DFT results

MACE-MPA-0 (machine-learned potential) gives Mo2P3 (P-6m2) a volume of 15.2 Å³ per atom.

PET-OMat-S (machine-learned potential) gives YInSe2 (R-3m) a volume of 28.9 Å³ per atom.

r2SCAN predicts that RbOsF6 (R-3) has a volume of 15.9 Å³ per atom.

HSE06 predicts that CoIn2 (I4/mcm) (remark: doubtful) has a volume of 19.0 Å³ per atom. In the lab, CoIn2 (Fddd) shows a volume of 18.46 Å³/atom (diffraction).

r2SCAN gives W2CSi (Imm2) a volume of 12.8 Å³ per atom.

rVV10 predicts that tantalum(IV) fluoride (TaF4) (I4/mmm) ((001)-plane biaxial strain: -2%) has a volume of 12.7 Å³ per atom.

r2SCAN predicts that Os6AlSi (P4/mmm) has a volume of 13.9 Å³ per atom.

LDA predicts that stannite CZGeS (I-42m) has a volume of 17.7 Å³ per atom.

PBEsol gives In3NPAs (Imm2) a volume of 22.5 Å³ per atom.

r2SCAN predicts that Ge4SSeTe2 (R3m) (under 6 GPa) has a volume of 22.0 Å³ per atom.

r2SCAN predicts that Zr2RuHg (P4/mmm) has a volume of 19.4 Å³ per atom.

PBEsol+D3(BJ)-ATM gives CaCdNH (P63mc) a volume of 14.0 Å³ per atom.

rev-vdW-DF2 predicts that Li3HF2 (P-3m1) has a volume of 8.4 Å³ per atom.

rVV10 gives CdSn2IBr5 (Cm) a volume of 34.0 Å³ per atom.

SevenNet-l3i5 (machine-learned potential) gives kesterite-type CZGeSe a volume of 22.5 Å³ per atom. Measurements on Cu2ZnGeSe4 (I-42m) find a volume of 21.73 Å³/atom (diffraction).

HSE06 gives Ti2VZn (Cmmm) a volume of 15.4 Å³ per atom.